Sr2LuBiO6 (space group C2/m), -1.6% biaxial strain in the (010) plane; GGA-PBEsol; average volume per atom 14.2 Å³ per atom
NpAsTe (space group No. 129), +1% [001] uniaxial strain; r²SCAN; average volume per atom 25.8 Å³ per atom
Zn7HgSe7Te (space group No. 156), +2% [0001] uniaxial strain; GGA-PBEsol; average volume per atom 24.1 Å³ per atom
Rh7Tl (space group No. 225); r²SCAN; average volume per atom 14.6 Å³ per atom
HfSe3 (space group No. 63), under 1 GPa pressure; LDA; average volume per atom 21.5 Å³ per atom
TiTaMoIr (space group No. 216); WC; average volume per atom 15.5 Å³ per atom
WAs2 (space group No. 205); GGA-PBEsol; average volume per atom 19.4 Å³ per atom
V3C (space group No. 59); r²SCAN; average volume per atom 11.6 Å³ per atom
LuScH2Br4 (space group No. 174); r2SCAN+D3(BJ); average volume per atom 20.1 Å³ per atom
Ba3SnO5 (space group No. 215); MS2; average volume per atom 20.7 Å³ per atom
ZrW2CrN2 (space group No. 99); GGA-PBEsol; average volume per atom 11.8 Å³ per atom
Sn2SeTe (space group No. 31); vdW-DF3-opt1; average volume per atom 29.1 Å³ per atom
BaPbSn2O6 (space group Amm2), +1% biaxial strain in the (001) plane; GGA-PBEsol; average volume per atom 14.0 Å³ per atom
Hg4PbTe5 (space group No. 166); r²SCAN; average volume per atom 29.5 Å³ per atom
Nb4W2CoCu (space group No. 166); r²SCAN; average volume per atom 16.0 Å³ per atom
PbCd3SeTe3 (space group R3m); PET-OMAD-S (machine-learned potential); average volume per atom 35.4 Å³ per atom
AlB2-type ZrB2 (space group No. 191), +1% [0001] uniaxial strain; SevenNet-l3i5 (machine-learned potential); average volume per atom 10.4 Å³ per atom; vs measured: unstrained ZrB2 (P6/mmm): volume = 10.18 Å³/atom (diffraction)
TaPt3 (space group No. 225); HISS; average volume per atom 15.7 Å³ per atom; vs measured: TaPt3 (Pmmn): volume = 15.39 Å³/atom (diffraction)
Li2SiWO6 (space group No. 146); LDA; average volume per atom 9.4 Å³ per atom
CdSnAsSb (space group No. 9), +1% [001] uniaxial strain; optPBE-vdW; average volume per atom 33.3 Å³ per atom
RbNa2Au3BiP (space group No. 160); SevenNet-0 (machine-learned potential) (remark: doubtful: it relaxed to a cell whose proportions differ from the given one's by over 8%); average volume per atom 28.4 Å³ per atom
La6C2BiSb (space group No. 225); AM05; average volume per atom 27.1 Å³ per atom
Ga2AsSb (space group No. 39); MACE-MPA-0 (machine-learned potential); average volume per atom 26.6 Å³ per atom
NpIr2Si2 (space group No. 129), +1.5% [001] uniaxial strain; MS-PBEl (remark: not the ground state); average volume per atom 16.5 Å³ per atom